DFT results

| formula | symmetry | system | experimental value | theory | remark | result |
|---|---|---|---|---|---|---|
| CdZnS2 | P3m1 | - | - | GGA-PBEsol | - | V/N 22.0 Å3/atom |
| Ni6Ti7 | R-3m, No. 166 | +0.75% (0001) biaxial strain | - | r2SCAN meta-GGA | - | calculated electronic band gap 0.00 eV |
| ordered PbMg0.5Cd0.5SnSe3 | C2, No. 5 | - | - | HSE06 hybrid DFT | - | V/N 26.3 Å3/atom |
| RhIrTa6 | Pm-3, No. 200 | - | - | r2SCAN+SOC | - | ΔEf -0.46 eV atom⁻¹ |
| NbMnIn | P63/mmc | - | - | DFT-LDA | - | magnetic moment per atom 0.69 μB per atom |
| manganese(II) nitride | I4/mmm, No. 139 | uniaxial [001] strain of +3% | unstrained Mn3N2 (I4/mmm): ordered moment = 3.4 μB (for Mn, 11 K, neutron powder diffraction) | GGA-PBEsol | not the ground state | electronic DOS in a window of about ±0.2 eV centered on the Fermi energy 0.656 states/eV per atom; electron spin polarization in an energy window around EF -47.37 %; largest atomic spin magnetic moment 2.809 Bohr magnetons; uniaxial normal stress (compression negative) 10.12 GPa |
| ordered Sr2InZn3Sn1.5Ge2.5 | Fmm2, No. 42 | in the unit cell of Sr4In2Au6Sn3Ge5 | - | r2SCAN meta-GGA | - | average nearest-neighbor distance 2.826 angstrom; average first-shell bond length around the Zn site 2.769 angstrom |
| ordered Hg0.5Mg0.5Se0.5Te0.5 | P3m1, No. 156 | - | - | SOGGA | - | V/N 30.5 Å3/atom |
| Cd4SSe3 | Amm2 | - | - | GGA-PBEsol | - | calculated electronic band gap 0.53 eV |
| AlO | Imm2 | on the lattice of GaO | - | mBJ | doubtful | CBM effective mass 0.91 m_0 |
| Al4FeMnMo6C4 | Cm, No. 8 | - | - | HSE06 hybrid DFT | - | calculated electronic band gap 0.00 eV |
| SnH3BrClF | Pnma, No. 62 | - | - | HSE06+D3(BJ) | - | CBM effective mass 2.02 m_0 |
| FeRb2F5 | P4/mmm, No. 123 | uniaxial [001] strain of -1.5% | - | PET-OMat-S (machine-learned potential) | - | strain energy 1.286 meV per atom; uniaxial normal stress (compression negative) -1.319 GPa |
| Cu2Co | P-3m1, No. 164 | -3% (0001) biaxial strain | - | DFT-LDA | - | electronic DOS in a window of about ±0.2 eV centered on the Fermi energy 0.810 states/eV per atom; average band velocity magnitude at EF 3.726 10⁵ m/s; electron spin polarization in an energy window around EF -45.88 %; largest atomic spin magnetic moment 1.310 Bohr magnetons; magneto-crystalline anisotropy energy per atom (positive values indicate an easy axis) 0.012 meV per atom; E_MCA/V (easy axis positive) 0.180 MJ/m³ |
| K2CaBr4 | I4/mmm | - | - | TPSS | - | ΔEf -1.97 eV atom⁻¹ |
| A15 Ti3Ir | Pm-3n | +0.75% uniaxial strain along [110] | - | r2SCAN-L | - | strain energy -1.788 meV per atom; uniaxial normal stress (compression negative) -0.454 GPa |